[r2SCAN+D4] ordered In0.6Al0.4P (010) surface (Cm), 4.0 Å thick film: calculated minimum direct band gap = 2.439 eV [expt.: In0.6Al0.4P (alloy, P63mc): band gap = 2.23 eV (nanostructure, 300 K, photoluminescence)]
[HSE06 hybrid DFT] SnTiO3 (010) surface (P2_1/m), 3.7 Å thick film: mean nearest-neighbour distance = 1.854 angstrom, z_max − z_min of the slab's atomic positions = 2.344 angstrom, smallest interatomic separation = 1.770 angstrom
[DFT-LDA] HfCuSi2 (P4/nmm), (100) surface, 3.7 Å film: N(E) within ~0.2 eV of E_F = 0.359 states/eV per atom
[DFT (PBEsol)] Zn2AlGa3Se8 (R-3m): G_VRH = 29.51 GPa, Young's modulus (Voigt–Reuss–Hill average) = 77.80 GPa, mixing enthalpy with respect to Fd-3m ZnGa2Se4 and Fd-3m ZnAl2Se4 = 0.632 meV per atom, Poisson's ratio (Hill) = 0.318, isotropic aggregate V_P = 4.478 km s⁻¹, speed of sound (shear waves, polycrystal) = 2.312 km s⁻¹
[DFT (PBEsol)] Ir5Rh3 (Cmmm), Ag-on-Rh substitution (next to 10 Ir and 2 Rh), 1/12 substitution: substitution energy = 1.63 eV
[DFT (PBEsol)] Lu2O3 (R-3c), (0001) surface, 7.4 Å film: E_vac − E_CBM = 1.56 eV [expt.: Lu2O3 (Ia-3): electron affinity = 2 eV]
[r2SCANh] enargite-type copper thiophosphate, Sb-on-S substitution (site 1 of 3), 1/16 substitution: calculated energy gap between occupied and unoccupied states = 0.613 eV, total magnetization of the cell = 1 μB, maximum atom-resolved spin moment = 0.202 μB
[DFT-LDA] Pt5CuP (P4/mmm), neutral N interstitial, 28-atom cell, from the pure elements (remark: doubtful: it includes the strain energy of another functional's geometry): energy of formation = 0.70 eV
[optB88-vdW] La3Pt2In3 (P-62m), Ca substituting for La, 1 in 9: substitution energy = 0.34 eV
[r2SCAN meta-GGA] Ir2Co (001) surface (C2/m), 12.0 Å thick film: mean nearest-neighbour distance = 2.582 angstrom, z_max − z_min of the slab's atomic positions = 10.42 angstrom, smallest interatomic separation = 2.572 angstrom
[r2SCAN meta-GGA] Zr3RuRh2 (P4/mmm), neutral Zr vacancy (next to 8 Rh), 24-atom host supercell, chemical potentials taken from the elemental phases (remark: doubtful): energy of formation = 2.33 eV
[r2SCAN meta-GGA] Nb2Tl5S4Br9 (C2/m), In-on-Tl substitution (6-fold site), 1/10 substitution: substitution energy = 0.51 eV
[mTASK] ZnO (F-43m), Pd substituting for Zn, 1 in 16: calculated width of the largest electronic gap close to E_F = 1.176 eV [expt.: undoped ZnO (zinc blende, F-43m): band gap = 3.27 eV]
[HSE06 hybrid DFT] magnesium orthogermanate (110) surface (Pbam), 8.9 Å thick film: E_vac − E_CBM = 2.88 eV
[r2SCAN meta-GGA] HfTa2Nb2C5 (R-3m), Zr-on-Ta substitution, 1/8 substitution: substitution energy = -0.80 eV
[DFT-LDA] Ni2As (111) surface (Fm-3m), 9.3 Å thick film: N(E) within ~0.2 eV of E_F = 0.798 states/eV per atom
[WC] BeZnTe2 (Pmc21), (010) surface, 21.4 Å film: E_vac − E_CBM = 3.38 eV
[r2SCAN meta-GGA] Ir (I4/mmm), Nb substituting for Ir, 1 in 36: N(E) within ~0.4 eV of E_F = 0.879 states/eV per atom
[HSE06 hybrid DFT] scheelite calcium tungstate, Y-on-Ca substitution, x_Y = 25%: total magnetization of the cell = 1 μB
[HSE06 hybrid DFT] GaSeS (P1), As-on-Se substitution (3-fold site), x_As = 8.33%: calculated width of the largest electronic gap close to E_F = 1.393 eV, calculated energy gap between occupied and unoccupied states = 0.000 eV
[DFT (PBEsol)] D022 tantalum trialuminide, Re-on-Ta substitution, 1/9 substitution: N(E) within ~0.4 eV of E_F = 0.257 states/eV per atom
[HSE06 hybrid DFT] Pd5Te2 (001) surface (C2/m), 11.8 Å thick film: calculated band gap = 0.00 eV
[r2SCAN meta-GGA] Y2BiO2 (I4/mmm): N(E) within ~0.4 eV of E_F = 0.118 states/eV per atom
[DFT-LDA] InGa4AlSb6 (Pm), neutral Al-on-Sb antisite (site 5 of 6), 24-atom cell, from the pure elements (remark: doubtful: it includes the strain energy of another functional's geometry): energy of formation = 1.39 eV